When the (0001) surface of Hg4Ti2Te3S [P3m1] is calculated with DFT-r2SCAN, the surface energy is 0.05 J/m².
When the (10-11) surface of Y2Pd6B [R-3m] is calculated with DFT-PBEsol, the work function is 4.50 eV.
We ran r2SCAN+U on triclinic Ca2CuMoO6 [#2] and found that its largest atomic moment is 0.65 μB, its magnetisation is 0.00 T and its lead of parallel spins over the best other order is -20.8 meV per magnetic atom.
We ran r2SCAN+U on hexagonal K3Ni2IO9 [#194] and found that its net magnetic moment is 0.00 μB per atom.
We ran the study of adsorption in BEEF-vdW (on RPBE's structures) on the (1 0 0) monoclinic ordered Hf2.5Zr0.5S4 surface [#8] (slab: large) and found that its spread of the adsorption energy of H over BEEF-vdW's ensemble is 0.13 eV.
When monoclinic NaMo3B8 [#12] is calculated with DFT-r2SCAN, the formation energy is -0.25 eV per atom.
When monoclinic Na2SeS4 [#14] is calculated with r2SCAN+rVV10, the density is 2.52 g/cm³, the energy above competing phases is 39 meV/atom and the cohesive energy is 3.04 eV/atom.
We ran DFT-r2SCAN on triclinic Lu3NbO7 [#1] and found that its bulk modulus is 167 GPa.
When CsPt2CuSi [I4mm] is calculated with DFT-r2SCAN, the net magnetic moment is 0.00 μB per atom.
When monoclinic Ba20OTe19 [#9] is calculated with r2SCAN+rVV10, the shear modulus is 17 GPa and the Young's modulus is 44 GPa.
We ran DFT-r2SCAN on cubic Ti6Co8Be15 [#225] and found that its largest atomic moment is 0.45 μB, its magnetisation is 0.19 T, its size of the spin polarisation at Fermi level is 4 % and its lead of parallel spins over the best other order is 7 meV per magnetic atom.
We ran r2SCAN+rVV10 on trigonal Li4CuB4 [#164] and found that its density is 2.24 g/cm³, its energy above competing phases is 129 meV/atom, its cohesive energy is 4.05 eV/atom and its states at Fermi level is 0.18 per eV per atom.
We ran DFT-r2SCAN on monoclinic Mg2Zr6N9 [#5] and found that its volume is 12.3 Å³ per atom.
We ran r2SCAN+rVV10 on tetragonal BiNb6O10(AsO4)5 [#81] and found that its volume is 12.4 Å³ per atom.
We ran DFT-r2SCAN on monoclinic ordered Hg0.5Cd0.5Te0.2S0.8 [#4] and found that its volume is 27.4 Å³ per atom.
We ran DFT-r2SCAN on monoclinic Ni26Pt5AuSnGe30B [#6] and found that its formation energy is -0.25 eV per atom.
When rhombohedral K3NiS2 [#167] is calculated with r2SCANh (remark: the magnetic order is undecided), the largest atomic moment is 0.90 μB, the magnetisation is 0.06 T and the lead of parallel spins over the best other order is 0.0 meV per magnetic atom.
When monoclinic Ca3CoAs4O14 [#5] is calculated with r2SCAN+U (remark: the magnetic order is undecided), the net magnetic moment is 0.14 μB per atom.
In the lab, Ca3Ga2Ge3O12 (Ia-3d) shows a volume of 11.51 Å³/atom (300 K, diffraction). When cubic Ca3Ga2Ge3O12 [#230] is calculated with DFT-PBEsol, the volume is 11.5 Å³ per atom.
In experiments on CoSb2 (P21/c), the formation enthalpy is -54 kJ/mol, or -0.187 eV/atom (298 K). We ran DFT-r2SCAN on arsenopyrite-type CoSb2 and found that its formation energy is -0.09 eV per atom.
When the (2 2 -1) monoclinic Sc4TiTaC5 surface [#5] is calculated with DFT-r2SCAN, the surface energy is 1.74 J/m².
When LiSrCaAlSbSe2 [R-3m] is calculated with DFT-r2SCAN, the calculated band gap is 1.13 eV.
We ran DFT-r2SCAN on orthorhombic YNb2O6 [#26] and found that its volume is 13.0 Å³ per atom.
We ran r2SCAN+rVV10 on orthorhombic CuGaTeSe [#24] and found that its bulk modulus is 64 GPa.